Q: What does SevenNet-0+D3(BJ) (machine-learned potential) give for CdSn2ZnO4 [P4mm] (at 1.5 GPa)?
A: The V/N is 14.9 Å³/atom.

Task: estimate the Stillinger-Weber (force field) result for Cd2HgZnSe4 [Cm] (-1% equibiaxial strain in (001)).
Answer: V/N 26.2 Å³/atom

Q: What does MACE-MPA-0 (machine-learned potential) give for ScZr3Si4 [Imm2]?
A: The V/N is 17.6 Å³/atom.

Task: estimate the PET-MAD-S 1.6 (machine-learned potential) result for Li2GaAlO4 [C2/m] (+1% equibiaxial strain in (001)).
Answer: V/N 8.5 Å³/atom

Q: What does DFT (LDA) give for CsRb [P4/mmm] (+3% equibiaxial strain in (100))?
A: The V/N is 93.3 Å³/atom.

Q: What does PET-OMAD-S (machine-learned potential) give for InGaAsSb [Pmm2] ([100] axis strained uniaxially by +2.4%)?
A: The V/N is 28.7 Å³/atom.

Q: What does PET-OMAD-S (machine-learned potential) give for LiSbSe2 [Cm] (-1.5% biaxial strain in the (001) plane)?
A: The V/N is 22.5 Å³/atom.

Task: estimate the GFN1-xTB (tight binding) result for Ge2Si3 [C2/m] (+2.4% equibiaxial strain in (001)).
Answer: V/N 23.5 Å³/atom

Q: What does DFT (LDA) give for GaN (gallium(III) nitride) [P-6m2]?
A: The V/N is 12.7 Å³/atom.
In the lab, GaN (P63mc) shows a volume of 11.52 Å³/atom (diffraction).

Task: estimate the Stillinger-Weber (force field) result for 10H-zinc(II) sulfide.
Answer: V/N 19.7 Å³/atom
In the lab, it shows a volume of 19.76 Å³/atom (10-layer polytype, diffraction).

Q: What does DFT (r2SCAN) give for InGa3O6 [R32]?
A: The V/N is 10.4 Å³/atom.

Task: estimate the MACE-MPA-0 (machine-learned potential) result for CoFe [P-6m2].
Answer: V/N 11.6 Å³/atom
As measured, CoFe (Pm-3m) has a volume of 11.66 Å³/atom (diffraction).